First-principles data

crystal & space group & system & method & remark & result & observed \\
\hline
Sr2Co2O5 & Cm & - & HSE06 & - & density of states within about 0.4 eV of the Fermi level 0.118 states/eV per atom; spin polarisation near the Fermi level -37.50 %; largest spin moment on one atom 1.980 μB & SrCoO2.5 (Ima2): ordered moment 3.12 μB (for Co, give or take 0.13, the larger of two, on the octahedral site, at 10 K, by neutron diffraction, on a powder) \\
monoclinic WMoS3Te & Pm, #6 & neutral Te-on-Mo antisite defect (next to 5 S and 1 Te), 24-atom supercell, referenced to the pure elements & HSE06+D3(BJ) & doubtful: it includes the strain energy of another functional's geometry & formation energy 5.86 eV & - \\